Simulation summary

Within rev-vdW-DF2, Cr1 Mo1 O6 in P2$_1$/m (under biaxial strain of -2.25% in the (001) plane) is found to have a volume per atom of 12 Å^3/atom.
Within PET-OMAD-S (machine-learned potential), K2 Sn1 Te3 in Cmce (under biaxial strain of -2.25% in the (010) plane) is found to have a volume per atom of 34 Å^3/atom. Experiment gives unstrained K2 Sn1 Te3 (Cmce) a volume of 36.01 Å³/atom (170 K, diffraction).
Cu1 Ga3 La1 in I$\bar{4}$m2 was studied in PET-MAD-S 1.6 (machine-learned potential), where its volume per atom equals 19 Å^3/atom. In the lab, Cu1 Ga3 La1 (I4mm) shows a volume of 19.17 Å³/atom (293 K, diffraction).
Nb1 Sb2 W1 in P$\bar{6}$m2 was studied in GGA-PBE, where its volume per atom equals 21 Å^3/atom.
rutile-type PdF$_2$ was studied in MACE-MPA-0 (machine-learned potential), where its volume per atom equals 15 Å^3/atom. Measurements on it find a volume of 13.87 Å³/atom (diffraction).
BaPbTi2O6 in Pmm2 (+3% biaxial strain in the (001) plane) was studied in GGA-PBEsol, where its volume per atom equals 13 Å^3/atom.
GeSi7 in Pmm2 (at 2 GPa) was studied in r²SCAN, where its volume per atom equals 20 Å^3/atom.
Within GGA-PBEsol, K2MgH4 in I4/mmm (+1.2% biaxial strain in the (001) plane) is found to have a volume per atom of 16 Å^3/atom. When unstrained K2MgH4 (I4/mmm) is measured, the volume is 15.82 Å³/atom (diffraction).
Within PET-OMat-S (machine-learned potential), Nb1 Si4 Ti3 in Pmmm (under biaxial strain of +1.2% in the (001) plane) is found to have a volume per atom of 15 Å^3/atom.
Hf1 O4 Si1 in I$\bar{4}$m2 was studied in GGA-PBE, where its volume per atom equals 12 Å^3/atom. As measured, Hf1 O4 Si1 (I41/amd) has a volume of 10.73 Å³/atom (diffraction).
Within PET-MAD-S 1.6 (machine-learned potential), ordered Hf$_{0.5}$Ti$_{0.5}$Te$_2$ in Pc is found to have a volume per atom of 28 Å^3/atom.
In3 Lu1 in Pm$\bar{3}$m was studied in r²SCAN, where its volume per atom equals 24 Å^3/atom. When it is measured, the volume is 23.59 Å³/atom (diffraction).
Within GGA-PBEsol, As2 Ga1 In2 P1 in Cm (-1% [001] uniaxial strain) is found to have a volume per atom of 25 Å^3/atom.
Within Stillinger-Weber (force field), Cd8 S4 Se3 Te1 in Pm (+1% [001] uniaxial strain) is found to have a volume per atom of 27 Å^3/atom.
Within PET-OMat-S (machine-learned potential), ordered MgS$_{0.625}$Se$_{0.375}$ in P3m1 is found to have a volume per atom of 24 Å^3/atom.
Cd1 Mg3 O8 Zn4 in Pm was studied in SevenNet-l3i5 (machine-learned potential), where its volume per atom equals 13 Å^3/atom.
Hf3 N4 O6 Ti3 in Cm (under biaxial strain of +2.4% in the (001) plane) was studied in GGA-PBEsol, where its volume per atom equals 13 Å^3/atom.
Within rigid-ion Morse (force field), ordered Ba$_{0.5}$Sr$_{0.5}$O in R$\bar{3}$m is found to have a volume per atom of 19 Å^3/atom.
Within GGA-PBEsol, Ag1 Br1 In1 P1 in P2/m (at p = 1.5 GPa) is found to have a volume per atom of 21 Å^3/atom.
Co2 Cr1 Cu1 O4 in C2/m (under biaxial strain of -0.5% in the (001) plane) was studied in PET-OMat-S (machine-learned potential), where its volume per atom equals 10 Å^3/atom.
Fe1 Nd1 Si1 in P4/nmm (under biaxial strain of -4.5% in the (001) plane) was studied in MACE-MPA-0 (machine-learned potential), where its volume per atom equals 19 Å^3/atom.
Within r2SCAN+rVV10, wurtzite InSb is found to have a volume per atom of 35 Å^3/atom. As measured, InSb (F-43m) has a volume of 34.12 Å³/atom (diffraction).
Nb2 O5 in I4/mmm was studied in PET-OMAD-S (machine-learned potential), where its volume per atom equals 19 Å^3/atom. Measurements on Nb2 O5 (C2/c) find a volume of 11.91 Å³/atom (diffraction).
Within PET-OMAD-S (machine-learned potential), Co1 Ni3 Si8 in P4/mmm (under biaxial strain of +2% in the (001) plane) is found to have a volume per atom of 13 Å^3/atom.